We ran DFT-r2SCAN on Ga4Al2P3As3 (P-4m2, tetragonal) and found that its ΔH_f is -0.5 eV atom⁻¹.

When BaAgSb (P63/mmc, hexagonal) is calculated with DFT-PBEsol, the volume is 30 Å³/atom. When it is measured, the volume is 30.99 Å³/atom (diffraction).